Calculated properties

Within PBEsol, the (110) surface of Heusler MnNi₂Sb in Fm3̄m (6.3 Å thick film) is found to have a mean nearest-neighbour distance of 2.520 Å, a separation of the film's two opposite outermost atomic planes of 4.605 Å and a shortest interatomic distance of 2.475 Å.
Within r²SCAN, the (010) surface of FeB-type ZrSi (5.7 Å thick film) is found to have a density of states within about 0.2 eV of the Fermi energy of 0.356 states/eV per atom.
Within PBEsol, PtNiGeSi in Pmn21 is found to have a ΔE_f of -0.53 eV per atom.
YIn₂N₃ in P3̄m1 was studied in PET-MAD-S 1.6 (machine-learned potential), where its ΔE_f equals -0.65 eV per atom.
Within PBE, the (100) surface of TaNbO₅ in Pmn2₁ (9.6 Å thick film) is found to have a mean nearest-neighbour distance of 1.881 Å, a separation of the film's two opposite outermost atomic planes of 8.698 Å and a shortest interatomic distance of 1.786 Å.
Within HSE06@PBE, a slab model of the (112̄0) surface of GaAlPSb (thickness ≈ 8 Å, indices referred to the ordered cell, Bi substituted for the outermost Sb) is found to have a calculated smallest direct gap of 1.601 eV.
Within PBE, an I-on-Cl substitution (9-fold site) in BaSrF₂Cl₂ in Imma (1 out of 8) is found to have a cell length a of 6.095 Å, a cell parameter along the b axis of 6.185 Å, a lattice constant c of 14.76 Å, a mean distance between the dopant and its 9 nearest neighbours of 3.398 Å and a change in cell volume per atom of 4.049 %.
Within LDA, the (110) surface of ScInN₂ in P4/mmm (11.4 Å thick film) (remark: doubtful: it includes the strain energy of another functional's geometry) is found to have a surface energy γ of 1.20 J/m².
Within PBE, wolframite-type ScTaO4 in P2/c is found to have a cell volume per atom of 11.9 Å³ per atom.
Ge substituting for Al in wurtzite AlP in P63mc (1 in 18) was studied in PBEsol, where its substitution energy E_sub equals 1.75 eV.
Within PBE+D3(BJ), WMoSe2Te2 in Pmn21 is found to have a lowest optical-branch frequency at the BZ center (negative for an imaginary mode) of 19.88 cm-1.
A neutral vacant P site (site 4 of 4) in Ga₅P₄As in Cm (30 atoms per supercell, pure elements as reference) was studied in PBEsol, where its formation enthalpy equals 3.46 eV.
A neutral vacant Cd site in CdZnSeTe in P3m1 (36 atoms per supercell, pure elements as reference) was studied in PBEsol, where its formation enthalpy equals 2.69 eV.
The (112̄0) surface of Cd₂AsCl in P3m1 (8.9 Å thick film) was studied in PBEsol, where its mean nearest-neighbour distance equals 2.554 Å, its separation of the film's two opposite outermost atomic planes equals 7.783 Å and its shortest interatomic distance equals 2.505 Å.
A slab model of the (112̄0) surface of CoPdNi (thickness of about 8 Å, with substitution of the outermost Pd by In) was studied in PW91, where its density of states within about 0.2 eV of the Fermi energy equals 1.218 states/eV per atom, its spin polarisation of the electronic states near the Fermi level equals -65.87 % and its maximum site-projected spin moment equals 1.900 μB.
A Sb-on-Si substitution (site 3 of 3) in 6H-SiC (1 out of 24) was studied in PBE, where its cell length a equals 3.121 Å, its lattice constant c equals 15.30 Å, its mean distance between the dopant and its 4 nearest neighbours equals 2.070 Å and its change in cell volume per atom equals 1.821 %.
A neutral vacant Al site in Ti₂AlN₃ in P1̄ (supercell of 36 atoms) was studied in r²SCAN, where its density of states within about 0.4 eV of the Fermi energy equals 0.230 states/eV per atom.
A Ge-on-Sb substitution in BiSbSeTe₂ in R3m (1 out of 7) was studied in SevenNet-l3i5 (machine-learned potential) (remark: doubtful: it includes the strain energy of another functional's geometry), where its substitution energy E_sub equals 0.20 eV.
Ag₂CuSn in Pmn2₁ was studied in MACE-MPA-0 (machine-learned potential), where its cell volume per atom equals 17.8 Å³ per atom.
A neutral vacant Si site (site 3 of 3) in Pb₃GeSi₃C₅ in P3m1 (supercell of 36 atoms) was studied in PBE (remark: doubtful), where its net spin magnetic moment per cell equals 0.180 μB and its maximum site-projected spin moment equals 0.015 μB.
CoCu in P-6m2 was studied in PBEsol, where its lowest optical-branch frequency at the BZ center (negative for an imaginary mode) equals 125.3 cm-1.
Within PBEsol+D3, the (100) surface of GeSiO₄ in Cmmm (15.2 Å thick film) is found to have an electron affinity χ of 5.12 eV.
Within WC, the (112̄0) surface of TaP in P6̄m2 (6.6 Å thick film) is found to have a work function φ of 4.31 eV.
A neutral vacant Zn site (site 2 of 2) in MgZn₃O₄ in Amm2 (32 atoms per supercell, pure elements as reference) was studied in MACE-MPA-0 (machine-learned potential), where its formation enthalpy equals 4.47 eV.
The (110) surface of chalcopyrite CuGaSe₂ (10.0 Å thick film) was studied in r2SCAN+D3(BJ), where its electron affinity χ equals 3.88 eV. Experiment gives CuGaSe2 (I-42d) an electron affinity of 4 eV.
Within HSE06+D3(BJ), a Sn-on-Ga substitution in a sheet of GaSe (1 out of 18) is found to have an electron affinity χ of 3.64 eV.
Within PBE, BaSrZr₂O₆ in Fm3̄m (remark: doubtful: it includes the strain energy of another functional's geometry) is found to have a ΔE_f of -3.39 eV per atom.
InGa3Se3S in P3m1 was studied in PBE+D3(BJ), where its calculated largest gap near E_F equals 0.723 eV and its calculated HOMO-LUMO gap equals 0.723 eV.
Within HSEsol, the (110) surface of chalcopyrite CuInSe₂ (8.1 Å thick film) is found to have an IP of 5.77 eV. When CuInSe2 (I-42d) is measured, the ionisation energy is 5.65 eV (single crystal, (011) face, photoelectron spectroscopy).
Within r2SCAN+D3(BJ), a sheet of PbSnI6 in R3 (2 layers) is found to have an IP of 6.39 eV.
Within LDA, FePt2Ni in P4/mmm (remark: not the ground state) is found to have a density of states within about 0.4 eV of the Fermi energy of 1.021 states/eV per atom, a spin polarisation of the electronic states near the Fermi level of -39.30 % and a maximum site-projected spin moment of 3.010 μB.
NaCrSe₂ in R3̄m was studied in r²SCAN, where its maximum site-projected spin moment equals 3.181 μB. When it is measured, the ordered moment is 2.36 μB (for Cr, powder neutron diffraction).